LDA gives ordered TiGe0.5Si1.5 in C2, #5 a mean density of states in a window of roughly ±0.2 eV centred on EF of 0.382 states/eV per atom. PBEsol gives Nb2AlAsS4 in P-3m1, #164 (remark: doubtful) a mean density of states in a window of roughly ±0.2 eV centred on EF of 0.184 states/eV per atom. r2SCAN+D3(BJ) gives WTaS2Se2 in P-6m2, #187 (+3% biaxial strain in the (0001) plane, other dimensions held) a mean density of states in a window of roughly ±0.2 eV centred on EF of 0.432 states/eV per atom, a strain energy of 27.46 meV atom⁻¹ and an average in-plane stress (tensile positive) of 6.987 GPa. vdW-DF-cx predicts that B33 ZrCu (+2% uniaxial strain along [001]) has a mean density of states in a window of roughly ±0.2 eV centred on EF of 0.962 states/eV per atom and a mean carrier speed at the Fermi energy of 2.347 10⁵ m/s. PBE gives SnRuSr2O6 in P4/mmm, #123 a mean density of states in a window of roughly ±0.2 eV centred on EF of 0.298 states/eV per atom, a spin polarization near EF of -29.59 % and a maximum atom-resolved spin moment of 1.032 μ_B. PBE predicts that ZrN in Fm-3m, #225 (on the lattice of InN) has a mean density of states in a window of roughly ±0.2 eV centred on EF of 0.368 states/eV per atom, a mean carrier speed at the Fermi energy of 9.465 10⁵ m/s, a Voigt–Reuss–Hill shear modulus of 125.2 GPa, a Young's modulus (Voigt–Reuss–Hill average) of 306.4 GPa, a single-crystal elastic constant C11 of 382.1 GPa and a single-crystal elastic constant C12 of 85.60 GPa. In experiments on unstrained ZrN (Fm-3m), the C11 is 471 GPa (295 K, neutron scattering) and the C12 is 88 GPa (295 K, neutron scattering). In experiments on unstrained ZrN (cubic rocksalt, Fm-3m), the shear modulus is 157 GPa. In experiments on unstrained ZrN (fcc, Fm-3m), the Young's modulus is 510 GPa. PBEsol predicts that TiTaO4 in Cmmm, #65 has a mean density of states in a window of roughly ±0.2 eV centred on EF of 0.541 states/eV per atom, a spin polarization near EF of 38.23 % and a maximum atom-resolved spin moment of 0.396 μ_B. PW91 gives rock-salt TiC in Fm-3m, #225 a mean density of states in a window of roughly ±0.2 eV centred on EF of 0.150 states/eV per atom and a mean carrier speed at the Fermi energy of 5.668 10⁵ m/s. PBE predicts that CoRh in P3m1, #156 (+1.2% biaxial strain in the (0001) plane) has a mean density of states in a window of roughly ±0.2 eV centred on EF of 1.308 states/eV per atom, a mean carrier speed at the Fermi energy of 2.913 10⁵ m/s, a spin polarization near EF of -10.10 % and a maximum atom-resolved spin moment of 1.712 μ_B. PBEsol gives ordered Ta0.5Nb0.5C in P3m1, #156 (on the lattice of TaNbN2) a mean density of states in a window of roughly ±0.2 eV centred on EF of 0.672 states/eV per atom and a mean carrier speed at the Fermi energy of 4.050 10⁵ m/s. PBEsol predicts that Al4As3 in R-3m, #166 (on the lattice of Sn4As3) (remark: doubtful) has a mean density of states in a window of roughly ±0.2 eV centred on EF of 0.397 states/eV per atom. r²SCAN predicts that P2O2Te in I4/mmm, #139 has a mean density of states in a window of roughly ±0.2 eV centred on EF of 0.212 states/eV per atom. PBE gives CoFe3B4 in Pm, #6 (-2% uniaxial strain along [001]) a mean density of states in a window of roughly ±0.2 eV centred on EF of 0.726 states/eV per atom, a spin polarization near EF of -74.12 %, a maximum atom-resolved spin moment of 1.242 μ_B, a strain energy of 2.394 meV atom⁻¹ and a tension-positive uniaxial stress of -4.654 GPa. r²SCAN gives AlInPt in F-43m, #216 (+2.4% biaxial strain in the (001) plane) a mean density of states in a window of roughly ±0.2 eV centred on EF of 0.373 states/eV per atom, a mean carrier speed at the Fermi energy of 11.04 10⁵ m/s, a strain energy of 9.390 meV atom⁻¹ and an average in-plane stress (tensile positive) of 3.363 GPa. WC gives BiNbLi2Se6 in R-3, #148 (at 6 GPa) a mean density of states in a window of roughly ±0.2 eV centred on EF of 0.470 states/eV per atom. r²SCAN gives TiN in P63/mmc a mean density of states in a window of roughly ±0.2 eV centred on EF of 0.353 states/eV per atom. PBE gives Pb2Mg2Ba in P4/nmm, #129 (remark: doubtful) a mean density of states in a window of roughly ±0.2 eV centred on EF of 0.234 states/eV per atom. PBE predicts that KBiCrO3 in Imm2 has a mean density of states in a window of roughly ±0.2 eV centred on EF of 0.261 states/eV per atom, a spin polarization near EF of 41.23 % and a maximum atom-resolved spin moment of 2.660 μ_B. WC gives Fe3Si in Fm-3m a mean density of states in a window of roughly ±0.2 eV centred on EF of 0.903 states/eV per atom, a mean carrier speed at the Fermi energy of 1.912 10⁵ m/s, a spin polarization near EF of 22.00 % and a maximum atom-resolved spin moment of 2.418 μ_B. Experimentally, it has an ordered moment of 1.2 μB (for Fe). PBE predicts that Zr2CTe2 in I4/mmm, #139 (remark: doubtful) has a mean density of states in a window of roughly ±0.2 eV centred on EF of 0.268 states/eV per atom. LDA gives VTaS5 in I4mm, #107 a mean density of states in a window of roughly ±0.2 eV centred on EF of 0.566 states/eV per atom. PBEsol predicts that Pd3Pt3Fe2 in P4mm, #99 has a mean density of states in a window of roughly ±0.2 eV centred on EF of 1.064 states/eV per atom, a spin polarization near EF of -42.11 % and a maximum atom-resolved spin moment of 3.212 μ_B. LDA gives ordered In2S1.5Te1.5 in C2/m, #12 (+1% biaxial strain in the (100) plane) a mean density of states in a window of roughly ±0.2 eV centred on EF of 0.171 states/eV per atom. r2SCAN+D3(BJ)-ATM gives NbHfSr2O6 in P4/mmm, #123 a mean density of states in a window of roughly ±0.2 eV centred on EF of 0.230 states/eV per atom. rev-vdW-DF2 gives WZrS4 in P2/m, #10 (at 1 GPa) a mean density of states in a window of roughly ±0.2 eV centred on EF of 0.520 states/eV per atom. PBE predicts that AlRu2Nb in P4/mmm, #123 has a mean density of states in a window of roughly ±0.2 eV centred on EF of 0.303 states/eV per atom and a mean carrier speed at the Fermi energy of 4.540 10⁵ m/s. LAK gives CaTiB4C4 in P4/m (-1% biaxial strain in the (001) plane) a mean density of states in a window of roughly ±0.2 eV centred on EF of 0.128 states/eV per atom. PBEsol predicts that L12 Ni3Ge in Pm-3m, #221 (remark: doubtful) has a mean density of states in a window of roughly ±0.2 eV centred on EF of 0.478 states/eV per atom. PW91 gives niggliite (SnPt) (+2% uniaxial strain along [1-100]) a mean density of states in a window of roughly ±0.2 eV centred on EF of 0.370 states/eV per atom and a mean carrier speed at the Fermi energy of 9.722 10⁵ m/s. PBE gives Co2PdSi6 in P-3m1, #164 a mean density of states in a window of roughly ±0.2 eV centred on EF of 0.250 states/eV per atom. PBEsol gives L21 InAu2Lu (-1.5% biaxial strain in the (001) plane) a mean density of states in a window of roughly ±0.2 eV centred on EF of 0.396 states/eV per atom and a mean carrier speed at the Fermi energy of 8.857 10⁵ m/s. PBE predicts that δ′-NbN in P6_3/mmc, #194 (+1.6% biaxial strain in the (0001) plane) has a mean density of states in a window of roughly ±0.2 eV centred on EF of 0.225 states/eV per atom, a mean carrier speed at the Fermi energy of 4.629 10⁵ m/s, a strain energy of 11.61 meV atom⁻¹ and an average in-plane stress (tensile positive) of 10.63 GPa.